DFT results

- Ba$_{3}$PbMg$_{2}$F$_{12}$ in Amm2, No. 38: DFT-HSE06 mean atomic volume 14.8 A^3/atom
- Co$_{2}$Pt in Pnma, No. 62: MEAM (force field) mean atomic volume 12.9 A^3/atom
- Li$_{4}$Mg$_{4}$BiAs$_{3}$ in P$\bar{4}$3m, No. 215: DFT-PBEsol mean atomic volume 20.9 A^3/atom
- wurtzite BP in P63mc: GFN1-xTB (tight binding) mean atomic volume 12.0 A^3/atom; vs expt.: BP (F-43m): volume 11.77 Å³/atom (diffraction)